{"formula": "Ni3Cu", "sg": "Cmmm, no. 65", "xc": "LDA", "net magnetic moment μ [μ_B/atom]": 0.31}
{"formula": "HfW2VO8", "sg": "P-4m2, no. 115", "xc": "optB88-vdW", "net magnetic moment μ [μ_B/atom]": 0.13}
{"formula": "KCo2Se2", "sg": "I4/mmm, no. 139", "case": "1.5 GPa", "xc": "GGA-PBE", "net magnetic moment μ [μ_B/atom]": 0.40}
{"formula": "TiCo", "sg": "Pm-3m, no. 221", "xc": "GGA-PBEsol", "remark": "doubtful", "net magnetic moment μ [μ_B/atom]": 0.34}
{"formula": "PdNi", "sg": "P-6m2, no. 187", "case": "ε_biax = -0.75% in the (10-10) plane", "xc": "SCAN", "net magnetic moment μ [μ_B/atom]": 0.61}
{"formula": "L12 Pt3Fe", "expt.": "Fe0.25Pt0.75 (alloy, Fm-3m): saturation moment per atom = 0.94 μB (4.2 K, magnetization)", "xc": "GGA-PBEsol", "remark": "not the ground state", "net magnetic moment μ [μ_B/atom]": 1.08}
{"formula": "TiN (titanium mononitride)", "sg": "P63/mmc, no. 194", "case": "in the MoN lattice", "xc": "vdW-DF-cx", "net magnetic moment μ [μ_B/atom]": 0.00}
{"formula": "Mn2PtGa", "sg": "Pmmm, no. 47", "xc": "r²SCAN", "net magnetic moment μ [μ_B/atom]": 0.00}
{"formula": "SrFeNiO4", "sg": "Cm, no. 8", "xc": "PBE+U", "net magnetic moment μ [μ_B/atom]": 0.00}
{"formula": "BaCo2As2", "sg": "I4/mmm", "case": "on the lattice of SrCo2As2", "xc": "GGA-PBE", "net magnetic moment μ [μ_B/atom]": 0.20}
{"formula": "CrCl3 (chromium trichloride)", "case": "free-standing 2D crystal, biaxial strain ε∥ = -1.5%", "xc": "HSE", "net magnetic moment μ [μ_B/atom]": 0.75}
{"formula": "Mn2V2Ta2O9", "sg": "P-3c1, no. 165", "xc": "PBE+U", "net magnetic moment μ [μ_B/atom]": 0.00}
{"formula": "CoPd2Ni", "sg": "Pmm2, no. 25", "xc": "GGA-PBEsol", "net magnetic moment μ [μ_B/atom]": 0.80}
{"formula": "TaCo2", "sg": "Fd-3m, no. 227", "xc": "WC", "net magnetic moment μ [μ_B/atom]": 0.00}
{"formula": "ScCrH2", "sg": "Pmmm, no. 47", "case": "+2% uniaxial deformation along [001]", "xc": "r²SCAN", "net magnetic moment μ [μ_B/atom]": 0.59}
{"formula": "La3Cr3Bi4", "sg": "I-4", "xc": "GGA-PBE", "net magnetic moment μ [μ_B/atom]": 0.99}